With MACE-MPA-0 (machine-learned potential), we obtain for Rb2KAs (P63/mmc) (+1% biaxial strain in the (0001) plane) an E_strained − E_unstrained of 0.869 meV atom⁻¹ and an average of the two in-plane principal stresses (tension taken as positive) of 0.320 GPa. Calculations on calcium magnesium boride (Ca3MgB16) (Pm) with DFT-PBEsol yield a length of lattice vector a of 5.385 angstrom, a b lattice parameter of 4.375 angstrom, a c-axis lattice parameter of 8.047 angstrom, a calculated density of 2.781 g/cm³, a ⟨d_NN⟩ of 1.877 angstrom and a conventional-cell β of 90.47 deg. With PBEsol+SOC, we obtain for intermetallic BaMn2Pb2 (I4/mmm) a magnetic moment per atom of 0.00 μ_B/atom. Calculations on L21 TiCu2Al with AM05 yield a volume per atom of 13.2 Å³/atom. In the lab, it shows a volume of 13.66 Å³/atom (diffraction). With DFT-PBEsol, we obtain for bismuth ruthenium cobalt oxide (Bi2RuCoO6) (C2/m) an E_form of -0.99 eV/atom. Calculations on BiAsS4 (I-4) with DFT-PBEsol yield an electron effective mass of 0.57 m₀. Calculations on Mo3RuCN (Imm2) (-0.5% uniaxial strain along [100]) with MACE-MPA-0 (machine-learned potential) yield a volume per atom of 12.0 Å³/atom. Calculations on ordered Ta1.5Nb0.5O5 (P1) with PET-OMat-S+D3(BJ) (machine-learned potential) yield a volume per atom of 12.2 Å³/atom. With DFT (r2SCAN), we obtain for LuBiC3N6 (R3) (+1% (0001) biaxial strain) a calculated energy band gap of 3.18 eV. With PET-OMat-S (machine-learned potential), we obtain for ordered HgS0.25Se0.75 (P3m1) (in the Cd4SSe3 lattice) an incompressibility of 51 GPa. Calculations on manganese tetraboride (Pnnm) (+2.25% strain applied along the [100] axis) with DFT-PBEsol yield a reflectivity R(λ = 589 nm) of 41.98 %, a refractive index n (λ = 589 nm) of 4.301, a refractive index n (λ = 193 nm) of 2.165 and a k at 193 nm of 1.822. With r²SCAN+D3(BJ), we obtain for C2H2N2S (Pnma) (pressure: 2 GPa) a calculated energy band gap of 2.35 eV.